First-principles data

At the HSE06@PBE level, a 2D form of CdI2-type stannic selenide (4 layers) shows a computed VBM–CBM gap of 1.15 eV. When bulk SnSe2 (P-3m1) is measured, the band gap is 1.0 eV. According to HSE03, Te₂Se(100) surface in C2 (14.4 Å film) has a computed VBM–CBM gap of 0.81 eV. At the PBE0@PBE level, the (010) surface of BeZn2S2Se in Imm2 (16.7 Å film) shows a computed VBM–CBM gap of 4.42 eV. At the HSE06 hybrid DFT level, HfO₂ (hafnium dioxide) in Pca2₁ shows a computed VBM–CBM gap of 5.91 eV. In the lab, HfO2 (phase not stated) shows a band gap of 6.0 eV (gate dielectric). At the HSE06@PBE level, PbAl₂O₄ (lead aluminate) in Ama2 shows a computed VBM–CBM gap of 5.20 eV. According to DFT (PBE), InB2Sb3 in Imm2 has a computed VBM–CBM gap of 0.00 eV. According to revPBE, the (100) facet of ZrTiO₄ (zirconium titanate) in C2/m (6.1 Å film) has a computed VBM–CBM gap of 3.57 eV. When bulk ZrTiO4 (alloy, Pbcn) is measured, the band gap is 3.65 eV (diffuse reflectance at room temperature). At the PBE0@PBE level, GaAlAsSb(11-20) surface in R3m (8.3 Å film) shows a computed VBM–CBM gap of 1.99 eV.